Simulation summary

1. LiLuNiSn (F-43m, cubic), (001) in-plane biaxial strain of -2%: PBEsol computed bandgap 0.42 eV
2. SnSTe (I2_12_12_1, orthorhombic), under uniaxial strain of -3% in the [100] direction: r2SCAN+D3(BJ)+SOC computed bandgap 1.00 eV
3. AgAlS2 (P3m1), +2.25% shear strain between [0001] and [11-20]: r2SCAN computed bandgap 2.30 eV [experiment: unstrained AgAlS2 (I-42d): band gap 3.13 eV (single crystal, room-temperature gap)]
4. AgGaSeTe (Cc, monoclinic): r2SCAN+D3(BJ) computed bandgap 0.75 eV